tetragonal SnSi₅C₆ in P-4m2 by r²SCAN => volume 11.2 A^3/atom
monoclinic Rb₄CuAu₃O₈ in Cm, at 1 GPa by r²SCAN => electron band mass 2.46 m_e
L12 TiPd₃ by SevenNet-l3i5 (machine-learned potential) => lowest zone-centre optic mode frequency (negative when imaginary) 48.83 cm⁻¹
tetragonal Rh₄CuZnGa₂ in I4mm by SOGGA (remark: doubtful: it includes the strain energy of another functional's geometry) => E_f -0.49 eV/atom
Rb3KZn2Pb2 in Pm, -0.75% biaxial strain in the (001) plane by r²SCAN => hole eff. mass (directional harmonic avg.) 1.133 m_e, ΔE vs. the undeformed cell 0.192 meV/atom, average in-plane stress (tensile positive) -0.088 GPa
rhombohedral KTaO₃ (potassium tantalate) in R-3 by r²SCAN => bulk modulus K 84 GPa [lab value: KTaO3 (Pm-3m): bulk modulus = 230 GPa]
trigonal W₂TiSe₄Te₂ in P3m1 by r2SCAN+rVV10 => volume 23.2 A^3/atom
cubic Nb₈Ti₃AlMo₄ in Pm-3m by r²SCAN => computed band-gap energy 0.00 eV
orthorhombic perovskite magnesium titanate by MACE-MPA-0+D3(BJ) (machine-learned potential) => G_VRH 109.9 GPa, polycrystalline Young's modulus (Hill) 277.2 GPa, Poisson's ratio (Voigt–Reuss–Hill average) 0.261, longitudinal acoustic velocity (polycrystalline average) 9.192 km s⁻¹, S-wave velocity of the polycrystalline material 5.224 km s⁻¹, Debye temperature from elastic constants 804.9 K [lab value: MgTiO3 (R-3): Debye temperature = 687 K (from elastic constants, from the density and sound velocities measured by Liebermann); MgTiO3 (ilmenite structure, R-3): longitudinal speed of sound = 8.38 km/s (polycrystal), transverse speed of sound = 4.49 km/s (polycrystal)]
tetragonal VIr by GAM => bulk modulus K 258 GPa
hexagonal NaFeH₃ in P6₃/mmc, spins parallel by LDA => density of states within about 0.4 eV of the Fermi energy 0.464 states/eV per atom, near-EF spin polarization -38.83 %
tetragonal Mn₄CrSi₃ in I4/mcm by GGA-PBEsol => E_f -0.44 eV/atom